r2SCAN+D3(BJ) predicts that C4H5IN2O (space group P-1) has a calculated smallest direct gap of 3.922 eV.
evGW0@r2SCAN gives Co8P8Te5Se3 (space group P1, no. 1) (under biaxial strain of -3% in the (001) plane) a calculated smallest direct gap of 1.305 eV.
GW (G0W0 from r2SCAN) predicts that CTe2 (space group R-3c) (at 1 GPa) has a calculated smallest direct gap of 1.959 eV.
r²SCAN gives Cd4MgHgSe4Te2 (space group Pmm2, no. 25) (under 3 GPa) a calculated smallest direct gap of 0.869 eV.
MN12-SX gives Na2PdCl6 (space group R-3) a calculated smallest direct gap of 2.971 eV.
DD-RSH-CAM gives C17H22B10 (space group P-1, no. 2) (under 1 GPa) a calculated smallest direct gap of 3.698 eV.
AM05 predicts that InBr (space group Cmcm, no. 63) (under biaxial strain of -3% in the (010) plane) has a calculated smallest direct gap of 1.132 eV. In the lab, unstrained InBr (Cmcm) shows a smallest direct gap of 2.33 eV (2 K, polarised reflection).
LDA predicts that C2As2F12N2Te4 (space group P2_1/c, no. 14) has a calculated smallest direct gap of 1.631 eV.
r2SCAN+D4 predicts that C4H6O2 (space group P2_1/c, no. 14) (under 3 GPa) has a calculated smallest direct gap of 5.378 eV.
GW (G0W0 from r2SCAN) predicts that Tl4CdHgSi2Te8 (space group P-42m, no. 111) has a calculated smallest direct gap of 1.419 eV and a median energy of the optical transitions of 4.142 eV.
M06-2X predicts that Tl2NbO3F (space group I4mm, no. 107) (-1.5% strain along the [100] axis, no transverse cell relaxation) has a calculated smallest direct gap of 6.431 eV.
HSEsol predicts that Cd2MgSe2Te (space group P3m1) has a calculated smallest direct gap of 1.486 eV and a median energy of the optical transitions of 5.692 eV.